## rock-salt rubidium iodide in Fm-3m
GGA-PBEsol results
ν (Hill average): 0.295
isotropic aggregate V_P: 2.235 km s⁻¹
transverse sound velocity v_t of the polycrystalline aggregate: 1.206 km s⁻¹
θ_D^el: 109.8 K
experiment: Poisson's ratio 0.304 (rock salt, 295 K, Hill average of measured single-crystal constants, ultrasonic pulse), longitudinal speed of sound 2.231 km/s (NaCl structure, polycrystal, derived from elastic constants and density, VRH average), transverse speed of sound 1.179 km/s (NaCl structure, polycrystal, derived from elastic constants and density, VRH average), Debye temperature 102 K (from elastic constants)

## aluminium arsenide, under biaxial strain of +1.5% in the (110) plane, other dimensions fixed
GW (G0W0@LDA) results
calculated min. direct gap: 2.198 eV
experiment: unstrained AlAs (zincblende, F-43m): smallest direct gap 3.14 eV (300 K, transmission)

## rock-salt YSe in Fm-3m
SCAN results
DOS near E_F (about ±0.2 eV): 0.483 states/eV per atom
mean carrier speed at the Fermi energy: 8.772 10⁵ m/s

## C1 Si3 in P3m1
GGA-PBEsol results
softest optical mode frequency at q = 0 (negative if unstable): 52.70 cm-1

## zinc-blende AlP in F-43m, -3% biaxial strain in the (001) plane
GW (G0W0@PBE) results
calculated band-gap energy: 2.04 eV
experiment: unstrained AlP (F-43m): band gap 2.45 eV (300 K, indirect absorption edge)

## rock-salt BaTe in Fm-3m, +1.5% uniaxial strain along [110], other dimensions held
WC results
remark: doubtful
conduction-band effective mass: 0.36 m_e

## 2H delafossite copper indium oxide
AM05 results
calculated band-gap energy: 0.27 eV

## Br1 F3 Na4 in Pm-3m
GGA-PBE results
mean atomic volume: 17.8 Å3/atom

## rock-salt rubidium hydride
GGA-PBE results
mean atomic volume: 27.7 Å3/atom
experiment: volume 27.35 Å³/atom (298 K, diffraction)

## Ruddlesden-Popper Ba2ZrO4 in I4/mmm
r²SCAN results
calculated band-gap energy: 3.60 eV

## Ir1 Nb3 in Pm-3n
SCAN results
mean atomic volume: 16.8 Å3/atom
experiment: volume 16.89 Å³/atom (diffraction)

## ordered InP0.5As0.5 in R-3m
GFN1-xTB (tight binding) results
remark: without LO-TO splitting
highest phonon wavenumber at q = 0 (without LO–TO splitting): 284 cm-1